According to r2SCAN+D3(BJ), a vanadium-on-titanium substitution in TiGeSe<sub>6</sub> (space group P-1, No. 2) (1 of 4 replaced) has a substitutional energy of 1.4 eV.
At the r2SCAN+rVV10 level, a cesium-on-rubidium substitution (12-fold site) in CrRb<sub>3</sub>H<sub>6</sub> (space group Fm-3m, No. 225) (1 of 12 replaced) shows a M<sub>tot</sub> per cell of 12 Bohr magnetons and a largest on-site spin moment of 2.329 Bohr magnetons.
At the EAM (force field) level, Cu<sub>4</sub>PtCo (space group P-3m1, No. 164) shows an average volume per atom of 12 A^3/atom.
At the LDA level, a (110) film of TiRhAs (about 8 Å thick (on the ordered crystal's own axes)) shows an IP of 4.5 eV.
As measured, NbBiBa2O6 (double perovskite, R-3) has a band gap of 2.8 eV (film, 300 K, UV-vis-NIR absorption). According to r²SCAN, a neutral barium monovacancy (site 1 of 2) in NbBiBa<sub>2</sub>O<sub>6</sub> (space group R3, No. 146) (cell size N<sub>atoms</sub> = 30) (remark: doubtful: the moment doesn't fit the electron count, so bands are partly filled on this k-mesh) has a theoretical max. energy gap near E<sub>F</sub> of 2.604 eV and a theoretical energy separation between the highest filled and lowest empty states of 0.000 eV.
At the r2SCAN+rVV10 level, Cs<sub>2</sub>GeBr<sub>6</sub> (space group Fm-3m, No. 225) shows a theoretical max. energy gap near E<sub>F</sub> of 2.765 eV and a theoretical energy separation between the highest filled and lowest empty states of 1.045 eV.
According to MS0, the (010) face of CdAg<sub>2</sub>SiS<sub>3</sub>Se (space group Cm, No. 8) (11.7 Å thick) (remark: doubtful: it includes the strain energy of another functional's geometry) has a surface energy per unit area of 0.3 J/m².
At the PBEsol level, the (001) face of HgRbSbSe<sub>3</sub> (space group P2<sub>1</sub>/c, No. 14) (8.4 Å thick) shows a surface energy per unit area of 0.2 J/m².
According to LDA, a slab model of the (110) surface of InZnHf<sub>2</sub> (t ≈ 8 Å, outermost In atoms replaced with Mg) has a density of electronic states g(E) within roughly 0.2 eV on either side of the Fermi level of 0.993 states/eV per atom.
According to vdW-DF2, a cesium-on-radium substitution in SnHfSrRaO<sub>6</sub> (space group F-43m, No. 216) (1 of 4 replaced) has a substitutional energy of 4.6 eV.
At the r²SCAN level, a neutral indium interstitial in In<sub>3</sub>Ru<sub>2</sub>Sc<sub>3</sub> (space group P31m, No. 157) (cell size N<sub>atoms</sub> = 24) shows a maximum atomic displacement in the host lattice of 0.357 Å.
At the HSE06 level, MgZn2-type Ag<sub>2</sub>K shows a theoretical E<sub>gap</sub> of 0.0 eV.
At the HSE06 level, hcp lithium (space group P6<sub>3</sub>/mmc, No. 194) shows a density of electronic states g(E) within roughly 0.4 eV on either side of the Fermi level of 0.415 states/eV per atom.
According to PBEsol, the (110) face of Cr<sub>3</sub>W<sub>2</sub>V (space group P4/mmm, No. 123) (4.2 Å thick) has a theoretical E<sub>gap</sub> of 0.0 eV.
At the r²SCAN level, AlPt<sub>6</sub>Mg<sub>5</sub> (space group Immm, No. 71) shows a density of electronic states g(E) within roughly 0.4 eV on either side of the Fermi level of 0.216 states/eV per atom.
According to PBEsol, a cadmium-on-iridium substitution (site 1 of 2) in Ir<sub>3</sub>Fe (space group P4/mmm, No. 123) (1 of 24 replaced) has a density of electronic states g(E) within roughly 0.4 eV on either side of the Fermi level of 1.053 states/eV per atom, a M<sub>tot</sub> per cell of 0.001 Bohr magnetons and a largest on-site spin moment of 2.438 Bohr magnetons.